{"compound": "AuAgSb4", "space_group": "P2/m", "method": "PBEsol", "formation energy [eV per atom]": 0.02}
{"compound": "rubidium cadmium chloride", "space_group": "P63/mmc", "method": "r2SCAN+SOC", "formation energy [eV per atom]": -1.74, "observed": "RbCdCl3 (Pnma): formation enthalpy -856.3 kJ/mol (by solution calorimetry)"}
{"compound": "RhPdAs", "space_group": "P4/nmm", "method": "PBEsol", "formation energy [eV per atom]": -0.46}
{"compound": "AuAlSeS", "space_group": "Pma2", "method": "LDA", "formation energy [eV per atom]": -0.62}
{"compound": "Sr3CaPb2Sn2O12", "space_group": "P1", "method": "HSE06", "formation energy [eV per atom]": -1.98}
{"compound": "InGa4P3As2", "space_group": "R3m", "method": "PBEsol", "formation energy [eV per atom]": -0.31}
{"compound": "Ta7Pt", "space_group": "I4/mmm", "method": "HSE06", "formation energy [eV per atom]": -0.24}
{"compound": "Sc2InAlN4", "space_group": "R-3m", "method": "LDA", "formation energy [eV per atom]": -1.48}
{"compound": "IrNiCuAl3", "space_group": "P4mm", "method": "vdW-DF2", "formation energy [eV per atom]": -0.58}
{"compound": "NaSr2InI6", "space_group": "R3", "method": "GAM", "remark": "doubtful: it includes the strain energy of another functional's geometry", "formation energy [eV per atom]": -1.37}
{"compound": "RuPt2Zn", "space_group": "I-4m2", "method": "PET-OMat-S (machine-learned potential)", "formation energy [eV per atom]": -0.11}
{"compound": "Mg3ZnS3Te", "space_group": "Pm", "method": "LDA", "remark": "doubtful: it includes the strain energy of another functional's geometry", "formation energy [eV per atom]": -1.19}
{"compound": "HfTa2C2", "space_group": "Immm", "method": "PET-OMAD-S (machine-learned potential)", "formation energy [eV per atom]": -0.77}
{"compound": "Mg2Zn3S2Se3", "space_group": "R3m", "method": "HSE06", "remark": "doubtful: it includes the strain energy of another functional's geometry", "formation energy [eV per atom]": -1.11}
{"compound": "Sn2TiSe6", "space_group": "C2/m", "method": "r2SCAN+rVV10", "remark": "doubtful: it includes the strain energy of another functional's geometry", "formation energy [eV per atom]": -0.68}
{"compound": "Rb4HgSb2", "space_group": "R-3m", "method": "WC", "remark": "doubtful: it includes the strain energy of another functional's geometry", "formation energy [eV per atom]": -0.43}
{"compound": "MoAlB4", "space_group": "Immm", "method": "BEEF-vdW", "formation energy [eV per atom]": -0.22}
{"compound": "La2CuPS5", "space_group": "Ima2", "method": "r2SCAN", "formation energy [eV per atom]": -1.53}
{"compound": "Cd3PBr2Cl", "space_group": "Pm", "method": "PET-OMAD-S (machine-learned potential)", "formation energy [eV per atom]": -0.65}
{"compound": "Sc2Ni8AlIn", "space_group": "Immm", "method": "r2SCAN", "formation energy [eV per atom]": -0.36}
{"compound": "SrAg2SiS3Se", "space_group": "P1", "method": "PET-OMAD-S (machine-learned potential)", "formation energy [eV per atom]": -0.85}
{"compound": "PbAg2SiSTe3", "space_group": "Cm", "method": "MACE-MPA-0 (machine-learned potential)", "formation energy [eV per atom]": -0.21}
{"compound": "CsRbSe", "space_group": "P4/nmm", "method": "r2SCAN+rVV10", "remark": "doubtful: it includes the strain energy of another functional's geometry", "formation energy [eV per atom]": -1.27}
{"compound": "CaMgC3", "space_group": "Pmn21", "method": "PBEsol", "formation energy [eV per atom]": 0.04}
{"compound": "MgCd3SeTe3", "space_group": "Amm2", "method": "optPBE-vdW", "formation energy [eV per atom]": -0.60}
{"compound": "HfZrNi4Al2", "space_group": "P-6m2", "method": "r2SCAN", "formation energy [eV per atom]": -0.65}
{"compound": "Fr2CsAgF6", "space_group": "Fm-3m", "method": "PBEsol", "formation energy [eV per atom]": -2.05}
{"compound": "Cd3HgSTe3", "space_group": "P3m1", "method": "BEEF-vdW", "formation energy [eV per atom]": -0.37}
{"compound": "Li2LaRhO4", "space_group": "P2/m", "method": "SevenNet-l3i5 (machine-learned potential)", "formation energy [eV per atom]": -1.85}
{"compound": "CaSc2ZrO6", "space_group": "R-3", "method": "HSE06", "remark": "doubtful: it includes the strain energy of another functional's geometry", "formation energy [eV per atom]": -3.53}
{"compound": "W2GeP", "space_group": "P4mm", "method": "PET-OMAD-S (machine-learned potential)", "formation energy [eV per atom]": -0.16}
{"compound": "Mg3Si2", "space_group": "P4/mbm", "method": "r2SCAN+SOC", "formation energy [eV per atom]": -0.05}